Computed values

Formula & Space group & Functional & Result & experiment \\
\hline
Cs2I3Br & No. 12 & G0W0@r2SCAN (with r2SCAN's spin-orbit coupling added) & theoretical spin-orbit-corrected G0W0 minimum direct gap 3.70 eV; theoretical G0W0+SOC direct–fundamental gap difference 0.22 eV & - \\
RuTiGe & No. 46 & DFT-r2SCAN & total magnetic moment per atom 0.0 μB per atom & - \\
GaMg2 & No. 62 & DFT-r2SCAN & atomic volume 20 A^3/atom & GaMg2 (P-62c): volume = 20.15 Å³/atom (diffraction) \\
NbBO4 & I41/amd & r2SCAN+D4 & frequency of the lowest-lying optical mode 147 cm⁻¹; highest phonon frequency at Γ with the non-analytical term correction 1149 cm⁻¹; total hyperbolic bandwidth 420 cm⁻¹; ω_min of the polar optical modes 313 cm⁻¹ & - \\
TlKF2 & No. 225 & DFT-HSE06 & theoretical minimum direct band gap 6.02 eV & - \\
SnFe8Zr3 & No. 115 & DFT-r2SCAN & formation energy per atom -0.2 eV/atom & - \\
Hf4CuSi4 & C2/m & DFT-r2SCAN & calculated density 10.07 g/cc; energy relative to competing phases -9 meV per atom; cohesion energy 6.13 eV/atom; DOS(E_F) 0.32 per eV per atom & - \\
CuK2SbCl6 & No. 225 & DFT-HSE06 & theoretical VBM–CBM gap 1.6 eV & - \\